DFT results

## lead fluoride [#225]
PET-MAD-S 1.6 (machine-learned potential) results
G_VRH: 25.21 GPa
VRH Young's modulus: 67.96 GPa
single-crystal elastic constant C11: 110.2 GPa
single-crystal elastic constant C12: 56.38 GPa
single-crystal elastic constant C44: 24.13 GPa
Poisson's ratio νH in the Hill approximation: 0.348
experiment: shear modulus 22.7 GPa (β), Young's modulus 60.6 GPa (β), C11 96.08 GPa (single crystal, single-crystal elastic measurement), C12 47.2 GPa (fluorite, single crystal), C44 20.8 GPa (at room temperature, on a single crystal), Poisson's ratio 0.33 (β)